DFT results

Compound	Symmetry	System	Functional	Remark	Result	measured
Au	I4/mmm	-	r²SCAN	-	volume 18 Å³ per atom	Au (Fm-3m): volume = 16.88 Å³/atom (293 K, diffraction)
Ti3MnPd4	P4/mmm	ε_biax = -0.8% in the (001) plane	PET-OMat-S (machine-learned potential)	-	energy relative to the unstrained cell 0.739 meV/atom; mean in-plane stress, positive in tension -0.968 GPa	-
C18H10F3NO6S4	P-1	at 2 GPa	r2SCAN+D3(BJ)	doubtful: the cell isn't fully relaxed; without LO-TO splitting	highest zone-center phonon 3238 cm⁻¹	-
Cs3MoO3Cl3	R3	-	GGA-PBEsol	-	theoretical band gap 3.4 eV	-
Fe3Co2Al3	R3m	at 9 GPa	EAM (force field)	-	volume 12 Å³ per atom	-
ordered Mg0.5Zn0.5Se	P-6m2	+2% [0001] uniaxial strain	LDA	-	energy relative to the unstrained cell 2.213 meV/atom; uniaxial stress, positive in tension 1.510 GPa	-
SrGeF	R-3m	-	HSE	-	formation energy -2.3 eV per atom	-
Nb3MnFe2	P4/mmm	-	mTASK	-	magnetic moment 0.6 μB per atom	-